Computed values

According to DFT-r2SCAN, Au₂MgSrGe₂ (P3̄m1, No. 164) has a ΔH_f of -0.6 eV atom⁻¹.
According to DFT-r2SCAN, BeCd₂SeTe₂ (Imm2, No. 44) has a volume per atom of 29 A^3/atom.
According to M06-SX, K2FeGeTe4 (I-42m) (+1% uniaxial strain along [001]) (remark: doubtful: the cell isn't fully relaxed) has a maximum site-projected spin moment of 3.647 μB, an E_strain of 1.237 meV/atom and a longitudinal stress in uniaxial tension (+) or compression (−) of 0.644 GPa.
According to PET-MAD-S 1.6+D3(BJ) (machine-learned potential), Sc4Se3STe2 (C2) (+2% biaxial strain in the (010) plane) has an E_strain of 7.933 meV/atom and an average in-plane stress (tensile positive) of 2.392 GPa.
According to MACE-MPA-0 (machine-learned potential), BaCaCu2AsP (C2/m) has a lowest zone-centre optic mode frequency (negative when imaginary) of 74.28 cm⁻¹.
According to DFT-HSE06, NbHf₂N₃ (Immm, No. 71) has a DOS within ~0.2 eV of E_F of 0.248 states/eV per atom.
At the mTASK level, CdPtTaLi (F4̄3m, No. 216) shows an orientationally averaged effective hole mass (harmonic average) of 0.309 mₑ.
According to MS-B86bl, α-tin (Fd3̄m, No. 227) (P = 2 GPa) has a volume per atom of 34 A^3/atom. Experiment gives Sn (Fd-3m) at ambient pressure a volume of 34.19 Å³/atom (diffraction).
At the optB88-vdW level, CoRhAs2 (Pmn21) shows a ΔH_f of -0.2 eV atom⁻¹.
According to DFT-r2SCAN, NbTlBa₂O₆ (Fm3̄m, No. 225) has a lowest zone-centre optic mode frequency (negative when imaginary) of -90.83 cm⁻¹.
At the DFT-r2SCAN level, Mg4ZnS4Se (R3m) shows a ρ of 2.703 g/cm3, a ⟨d_NN⟩ of 2.428 Å, a unit cell dimension a of 4.007 Å, a c-axis length of 49.03 Å and a mean distance d_avg of the 4 nearest atoms from the Mg site of 2.459 Å.
According to DD-r2SCANH, 1T-SnSSe (under uniaxial strain of +2% in the [112̄0] direction) has a calculated lowest direct bandgap of 2.240 eV.
At the DFT-HSE06 level, Be₃Hg₂S₂Te₃ (Imm2, No. 44) shows a volume per atom of 23 A^3/atom.
At the DFT-r2SCAN level, vanadium (V) (Im3̄m, No. 229) shows a volume per atom of 13 A^3/atom. As measured, it has a volume of 13.78 Å³/atom (diffraction).
According to r2SCAN+rVV10, AgHSe (Aem2, No. 39) (biaxial ε_∥ = +2%, (100) plane) has a calculated lowest direct bandgap of 1.988 eV.
At the DFT-HSE06 level, AlGaAu₂Se₄ (I4̄2m, No. 121) shows a CBM effective mass of 0.06 mₑ.
According to rSCAN, CdP2 (Pna21) has a ΔH_f of -0.2 eV atom⁻¹.
At the DFT (LDA) level, Ni₈W (I4/mmm, No. 139) shows a DOS within ~0.2 eV of E_F of 1.147 states/eV per atom.
According to MACE-MPA-0 (machine-learned potential), Au₃AgY₄Te₂ (Imm2, No. 44) has a ΔH_f of -0.9 eV atom⁻¹.
According to DFT-PBEsol, Ti₆Ta₃ZrHf₂ (Cmmm, No. 65) (at the lattice parameters of Hf₂ZrTa₃Mn₆) has a DOS within ~0.4 eV of E_F of 1.341 states/eV per atom.
At the DFT-HSE06 level, SnZrRa₂O₆ (Fm3̄m, No. 225) (biaxial ε_∥ = -1%, (001) plane) shows a calculated band-gap energy of 5.6 eV.
According to DFT-HSE06, Al₂InP₃ (P3m1, No. 156) (biaxial ε_∥ = -0.5%, (0001) plane) has a calculated band-gap energy of 1.9 eV.
According to DFT-HSE06, La2AsS (P4/mmm) (remark: doubtful: it includes the strain energy of another functional's geometry) has a ΔH_f of -2.1 eV atom⁻¹.
According to DD-PBE0, LiCsSe (P6̄m2, No. 187) has a calculated lowest direct bandgap of 3.522 eV.